formula & symmetry & system & theory & remark & result & experimental value \\
\hline
spinel CdCr2O4 & Fd-3m & - & PBEsol & - & volume 11.2 Å³/atom & volume 11.34 Å³/atom (diffraction) \\
naquite (FeSi) & - & - & vdW-DF2 & - & bulk modulus 168 GPa & bulk modulus 168.9 GPa (ultrasonic interferometry with synchrotron X-rays) \\
cubic Na2S & - & - & PBEsol & - & energy of formation -1.07 eV/atom & formation enthalpy -372 kJ/mol (cubic, 298 K) \\
Ce3Ga3Ge2O10S3 & P-62c & - & r2SCAN+rVV10 & - & volume 15.4 Å³/atom & - \\
Ba4Ga4SnSe12 & P-421c & - & r2SCAN0 & - & calculated band gap 3.46 eV & band gap 2.16 eV (tetragonal) \\
Na2MnGe2Se6 & I4/mcm & - & BLYP & in its own antiferromagnetic order & net moment 0.00 μB/atom & - \\
MnGa4 & Im-3m & - & r2SCAN0 & - & volume 18.1 Å³/atom & - \\
CsTmCdTe3 (cesium thulium cadmium telluride) & Cmcm & on the r2SCAN+rVV10 structure & B3LYP & 4f levels left out & calculated least direct gap 2.67 eV & band gap 2.01 eV (orthorhombic) \\
layered LiVO2 & - & - & r2SCAN+U & in its own antiferromagnetic order & net moment 0.00 μB/atom & - \\
hexagonal CrH & - & - & BLYP & - & volume 7.0 Å³/atom & - \\
KAg2PS4 & I-42m & - & PBEsol & - & volume 21.9 Å³/atom & volume 22.56 Å³/atom (diffraction) \\
Cs2Ba3(P2O7)2 & P212121 & on the r2SCAN structure & G₀W₀@r2SCAN & - & calculated least direct gap 8.02 eV & - \\